Compound; Space group; System; Method; Remark; Result; lab value
BaSrCa2O4; Cmmm, No. 65; -; TPSS; -; atomic volume 17 A^3/atom; -
In4BAs2PSb2; Cm, No. 8; -0.8% (001) biaxial strain; r²SCAN; without LO-TO splitting; highest phonon wavenumber at q = 0 (without LO–TO splitting) 572 cm^-1; -
Zr2N; I4_1/amd, No. 141; -; HSE; -; lowest q = 0 optical phonon frequency ν_opt (minus sign if imaginary) 165.0 cm^-1; -
Fe2AlB2; Cmmm; -; GGA-PBEsol; -; atomic volume 9 A^3/atom; volume = 9.28 Å³/atom (diffraction)